Calculated properties

| formula | space group | case | observed | functional | remark | result |
|---|---|---|---|---|---|---|
| PbO | - | 2D form, in-plane uniaxial ε = +1.2%, ⊥ shortest lattice translation | - | GLLB-SC | - | me* 0.45 m_e |
| CdZn₂SeTe₂ | Cm, No. 8 | - | - | PET-OMat-S (machine-learned potential) | - | cell volume per atom 29.5 Å^3/atom |
| L12 TaCo₃ | - | - | volume = 12.36 Å³/atom (diffraction) | PBEsol | - | cell volume per atom 11.6 Å^3/atom |
| Zn₃Ge₂ | P4/mbm, No. 127 | - | - | PBE | - | a-axis length 6.750 Å; lattice constant c 4.004 Å; theoretical density 6.214 g/cm³; average distance from each atom to its closest neighbor 2.650 Å; minimum first-shell coordination distance d_min of Zn 2.620 Å; longest Zn–neighbour distance in the first coordination sphere 2.905 Å |
| Ta₂O₅ | Pmmn, No. 59 | - | Ta2O5 (phase not stated): formation enthalpy = -3.09 eV/atom (298 K) | LDA | doubtful: it includes the strain energy of another functional's geometry | E_f -3.21 eV/atom |
| Mn₃Co₂Ni | P4/mmm, No. 123 | - | - | WC | - | net magnetization 2.13 μ_B/atom |
| WMoO₆ | C2/m, No. 12 | - | - | PBE | - | E_f -1.98 eV/atom |
| fergusonite LaNbO4 | C2/c | - | band gap = 4.35 eV (monoclinic fergusonite, powder, UV-vis diffuse reflectance) | HSE06@PBE | - | calculated band gap 5.59 eV |
| InGa₃S₄ | P3m1, No. 156 | - | - | HSE06@PBE | - | calculated band gap 2.07 eV |
| Ba₃Zr₂HfO₉ | P3̄m1, No. 164 | - | - | revTPSS | - | me* 0.49 m_e |
| face-centered cubic Al | - | - | a = 4.032 Å, density = 2.7 g/cm³ (fcc) | PBE | - | a-axis length 4.042 Å; theoretical density 2.713 g/cm³; average distance from each atom to its closest neighbor 2.858 Å |
| WTiSe4 | - | sheet | - | LDA | - | average distance from each atom to its closest neighbor 2.506 Å; thickness between the outermost atoms 3.324 Å; a-axis length 3.292 Å; unit cell dimension b 5.787 Å; mean Ti-site bond distance (CN = 6) 2.526 Å |